DFT results

## AgHg2MgTe4 (#40)
SOGGA results
mean atomic volume: 32.6 Å³ per atom

## TiFeO3 (R3c)
DFT-PBEsol results
mean atomic volume: 10.1 Å³ per atom
expt.: TiFeO3 (R-3): volume = 10.53 Å³/atom (diffraction)

## Fe2GeHf (#225)
PBEsol+DMFT results
largest persistent d-electron local moment in the paramagnet: 0.074 Bohr magnetons
maximum instantaneous local moment of a d shell: 1.632 Bohr magnetons

## NbSe2Cl2, sheet, -2% uniaxial strain in its plane, at right angles to a shortest lattice vector
HSE12 results
electron effective mass m*: 1.15 m0